First-principles data

Crystal; Symmetry; Case; Method; Remark; Result; measured
LuTiSeO6; P312; -; PBE; -; atomic volume 11.8 Å3/atom; -
rock-salt VN; Fm-3m; -; BLYP; -; atomic volume 9.1 Å3/atom; volume 8.77 Å³/atom (diffraction)
MgAuP; P-62m; -; PET-OMat-S (machine-learned potential); -; lowest zone-center optical phonon frequency (negative if imaginary) -70.67 cm-1; -
TaNbSb2O10; Pm; -0.75% biaxial strain in the (100) plane; PBEsol; -; electron effective mass m* 0.53 m₀; -
hexagonal LaCl3; -; -1.6% isotropic strain within the (0001) plane; PBEsol; -; "E_strained − E_unstrained 2.211 meV/atom; mean in-plane stress σ∥ (positive = tensile) -0.762 GPa"; -
YTiGe; P4/nmm; +2.4% biaxial strain in the (001) plane; MACE-MPA-0 (machine-learned potential); -; "E_strained − E_unstrained 12.53 meV/atom; mean in-plane stress σ∥ (positive = tensile) 3.860 GPa"; -
ordered PbHf0.5Ti0.5O3; R3m; -; r2SCAN; doubtful: it includes the strain energy of another functional's geometry; E − E(Pmm2) 2.17 meV/atom; -
NaNbSe2; P63/mmc; -; PET-OMAD-S (machine-learned potential); -; bulk modulus 65 GPa; -
LiAgGa2S4; I-42m; +2.4% isotropic strain within the (001) plane; HSE06@PBE; -; calculated bandgap energy 2.40 eV; -
hcp Ru; P63/mmc; +1.12% shear strain between [0001] and [1-100]; MACE-MPA-0 (machine-learned potential); -; lowest zone-center optical phonon frequency (negative if imaginary) 178.6 cm-1; -
Li2H2SeO5; P21; uniaxially strained by -0.8% along [001]; PBEsol; -; calculated direct band gap 4.165 eV; -
VTaNb2N4; P3m1; -; r2SCAN; -; "ρ 9.525 g/cm³; mean nearest-neighbour (NN) spacing 2.179 Å; unit-cell edge length a 2.907 Å; cell length c 11.28 Å; avg. NN distance at the V site (6 neighbors) 2.125 Å"; -
Mg3ZnO4; P4/mmm; at 10 GPa; PET-OMat-S (machine-learned potential); -; atomic volume 9.3 Å3/atom; -
SnGe2SiO8; C2/m; -; rigid-ion Morse (force field); -; atomic volume 9.7 Å3/atom; -
NbP; P63/mmc; -; AM05; -; "average DOS within approximately ±0.2 eV of the Fermi level 0.636 states/eV per atom; mean Fermi speed 3.675 10⁵ m/s"; -
diamond (C); -; -; GW (G0W0 from PBE); -; calculated bandgap energy 5.52 eV; band gap 5.6 eV (diamond, 0 K)
21R-SiC; -; -; PBEsol; -; atomic volume 10.5 Å3/atom; SiC (P3m1): volume 10.34 Å³/atom (diffraction)
ordered Al0.5Ga0.5Sb0.25As0.75; Pm; -; vdW-DF-cx; -; electron effective mass m* 0.08 m₀; -
ordered Mg0.25Cd0.25Zn0.5O; P3m1; +2.25% isotropic strain within the (0001) plane; MACE-MPA-0 (machine-learned potential); -; "E_strained − E_unstrained 6.583 meV/atom; mean in-plane stress σ∥ (positive = tensile) 3.384 GPa"; -
BaVS3; P63/mmc; applied [0001]–[1-100] shear of +1.5%; PBEsol; -; "average DOS within approximately ±0.2 eV of the Fermi level 0.721 states/eV per atom; spin polarization P close to the Fermi level 81.46 %; largest single-site spin moment (m_max) 0.719 Bohr magnetons; E_strained − E_unstrained 0.015 meV/atom; shearing stress 0.012 GPa"; -
MoSSe; P-3m1; -; PW91; doubtful: it includes the strain energy of another functional's geometry; ΔEf -0.77 eV/atom; -
wurtzite Si0.5Ge0.5; -; -; PBEsol; -; atomic volume 21.2 Å3/atom; -
Hf3VSe8; -; two-dimensional structure, +1.6% equibiaxial in-plane strain; r2SCAN; doubtful: the average over energy may be far from the value at the Fermi level itself, and can even change the other way; average DOS within approximately ±0.2 eV of the Fermi level 0.508 states/eV per atom; -
HgZn3Se2Te2; Pmm2; +0.5% biaxial strain in the (001) plane; Stillinger-Weber (force field); -; atomic volume 26.9 Å3/atom; -
KBe2BO3F2; R32; -; PBEsol; -; atomic volume 11.8 Å3/atom; volume 11.78 Å³/atom (diffraction)
WMo3Ni4; P-6m2; -; MACE-MPA-0 (machine-learned potential); -; bulk modulus 272 GPa; -
ordered Hf0.5Ti0.5O2; R-3m; P = 15 GPa; PBEsol; -; calculated direct band gap 1.930 eV; -
ordered Mo0.75W0.25S2; Imm2; -; PBE+D3(BJ); -; longest Mo–neighbour distance in the first coordination sphere 2.406 Å; -
Hf3Ni2Si3; Cmcm; +1.6% isotropic strain within the (010) plane; r2SCAN; -; atomic volume 15.3 Å3/atom; unstrained Hf3Ni2Si3 (Cmcm): volume 15.35 Å³/atom (diffraction)
NaZnAs; P4/nmm; -; PBE; without LO-TO splitting; highest-frequency Γ mode without LO–TO splitting 217 cm-1; -
NbTi3O8; R-3m; at 2.5 GPa; PBEsol; -; "unit-cell edge length a 3.426 Å; cell length c 33.04 Å; ρ 5.406 g/cm³; mean nearest-neighbour (NN) spacing 2.032 Å; avg. NN distance at the Ti site (8 neighbors) 2.090 Å"; -
ordered K1.5Na1.5Bi; P-6m2; -; PET-OMat-S (machine-learned potential); -; atomic volume 39.6 Å3/atom; -